Q: What does HSE06 give for galenobismutite (Bi2PbS4)?
A: The theoretical minimum direct band gap is 1.64 eV, the theoretical band-gap energy (incl. SOC) is 1.07 eV and the theoretical min. direct gap (incl. SOC) is 1.18 eV.

Task: estimate the HSE06 result for C20H14F4O4 (P-1).
Answer: theoretical minimum direct band gap 3.42 eV and theoretical band-gap energy (incl. SOC) 3.42 eV

Q: What does GW (G₀W₀@r²SCAN) give for SrNH (Pnma)?
A: The theoretical minimum direct band gap is 3.87 eV, the Z_VBM is 0.76, the QP weight at the CBM is 0.83, the theoretical band-gap energy (incl. SOC) is 3.86 eV and the theoretical min. direct gap (incl. SOC) is 3.86 eV.

Task: estimate the HSE06 result for LiPbGdSe3 (C2/m).
Answer: theoretical minimum direct band gap 2.03 eV and theoretical band-gap energy (incl. SOC) 1.81 eV

Task: estimate the HSE06 result for NpZnBr6 (P-31m).
Answer: theoretical minimum direct band gap 2.84 eV

Task: estimate the HSE06 result for FrCuBr3 (I4/mmm).
Answer: theoretical minimum direct band gap 0.49 eV, theoretical band-gap energy (incl. SOC) 0.46 eV and theoretical min. direct gap (incl. SOC) 0.50 eV

Task: estimate the HSE06 result for MnBaKO4 (Pnma).
Answer: theoretical minimum direct band gap 3.59 eV

Q: What does HSE06 give for SeF (P1)?
A: The theoretical minimum direct band gap is 2.83 eV and the theoretical band-gap energy (incl. SOC) is 2.75 eV.

Q: What does r²SCAN+rVV10 give for C15H9ClN4O (P-1)?
A: The theoretical minimum direct band gap is 2.08 eV.

Task: estimate the HSE06 result for TiAl2Br8 (Pnnm).
Answer: theoretical minimum direct band gap 3.05 eV

Q: What does HSE06 give for InCuFrF6 (Imma)?
A: The theoretical minimum direct band gap is 4.52 eV and the theoretical band-gap energy (incl. SOC) is 4.44 eV.

Task: estimate the HSE06 result for Hf4CaN6 (Cmcm).
Answer: theoretical minimum direct band gap 1.54 eV, theoretical band-gap energy (incl. SOC) 1.54 eV and theoretical min. direct gap (incl. SOC) 1.54 eV

Q: What does HSE06 give for K2CaUS4 (P2/m)?
A: The theoretical minimum direct band gap is 2.55 eV.

Q: What does HSE06 give for ScCaRbBr6 (P-31c)?
A: The theoretical minimum direct band gap is 4.92 eV and the theoretical band-gap energy (incl. SOC) is 4.84 eV.

Q: What does HSE06 give for K2Bi2SnSe6 (P-31m)?
A: The theoretical minimum direct band gap is 1.67 eV, the theoretical band-gap energy (incl. SOC) is 1.23 eV and the theoretical min. direct gap (incl. SOC) is 1.59 eV.

Q: What does HSE06 give for NiMg2Tl3F9 (P-3m1)?
A: The theoretical minimum direct band gap is 4.88 eV and the theoretical band-gap energy (incl. SOC) is 4.83 eV.

Task: estimate the HSE06 result for SrTeF6 (C2/m).
Answer: theoretical minimum direct band gap 5.03 eV, theoretical band-gap energy (incl. SOC) 4.70 eV and theoretical min. direct gap (incl. SOC) 4.78 eV

Q: What does GW (G₀W₀@r²SCAN) give for MnPO4 (Pnma)?
A: The theoretical minimum direct band gap is 3.01 eV, the theoretical band-gap energy (incl. SOC) is 3.02 eV, the Z_VBM is 0.69 and the QP weight at the CBM is 0.68.

Task: estimate the HSE06 result for CuPO4 (Pnma).
Answer: theoretical minimum direct band gap 1.35 eV, theoretical band-gap energy (incl. SOC) 1.35 eV and theoretical min. direct gap (incl. SOC) 1.35 eV

Q: What does HSE06 give for CuTl2I2F2 (P-1)?
A: The theoretical minimum direct band gap is 1.83 eV and the theoretical band-gap energy (incl. SOC) is 1.52 eV.

Task: estimate the HSE06 result for FeGaO3 (P1).
Answer: theoretical minimum direct band gap 3.58 eV
Experimentally, FeGaO3 (rhombohedral, R3c) has a band gap of 2.26 eV (film, nanostructure, UV-vis absorption).

Task: estimate the HSE06 result for IrAsSe (Pca21).
Answer: theoretical minimum direct band gap 2.67 eV, theoretical band-gap energy (incl. SOC) 1.90 eV and theoretical min. direct gap (incl. SOC) 2.67 eV

Task: estimate the HSE06 result for Ca2SrAsCl3 (P4/mmm).
Answer: theoretical minimum direct band gap 2.35 eV and theoretical band-gap energy (incl. SOC) 2.33 eV

Task: estimate the HSE06 result for SrNi2Te3O8Cl2 (P21/c).
Answer: theoretical minimum direct band gap 4.30 eV and theoretical band-gap energy (incl. SOC) 4.25 eV

Task: estimate the HSE06 result for Al2AsS4 (P4/nnc).
Answer: theoretical minimum direct band gap 3.02 eV and theoretical band-gap energy (incl. SOC) 2.94 eV

Task: estimate the HSE06 result for Ta2Sr4O9 (P2_1/c).
Answer: theoretical minimum direct band gap 5.30 eV, theoretical band-gap energy (incl. SOC) 5.26 eV and theoretical min. direct gap (incl. SOC) 5.26 eV
As measured, Ta2Sr4O9 (cubic) has a band gap of 4.81 eV (powder).

Q: What does HSE06 give for MoAm6O12 (R-3)?
A: The theoretical minimum direct band gap is 1.19 eV.

Q: What does r²SCAN+rVV10 give for C14H24O2 (P2_1)?
A: The theoretical minimum direct band gap is 4.26 eV.

Task: estimate the HSE06 result for NbAgO3 (R-3).
Answer: theoretical minimum direct band gap 3.97 eV and theoretical band-gap energy (incl. SOC) 3.85 eV
Measurements on NbAgO3 (Pbcm) find a band gap of 2.8 eV (polycrystal, UV-vis absorption). Measurements on NbAgO3 (phase not stated) find a band gap of 2.9 eV.

Q: What does HSE06 give for GaCoMnTa (F-43m)?
A: The theoretical minimum direct band gap is 1.42 eV, the theoretical band-gap energy (incl. SOC) is 1.01 eV and the theoretical min. direct gap (incl. SOC) is 1.31 eV.

Q: What does HSE06 give for C4H8N2O3 (P2_1/c)?
A: The theoretical minimum direct band gap is 6.08 eV and the theoretical band-gap energy (incl. SOC) is 6.05 eV.

Task: estimate the HSE06 result for Cs2Zn2CrTe4 (C2/m).
Answer: theoretical minimum direct band gap 2.43 eV and theoretical band-gap energy (incl. SOC) 2.26 eV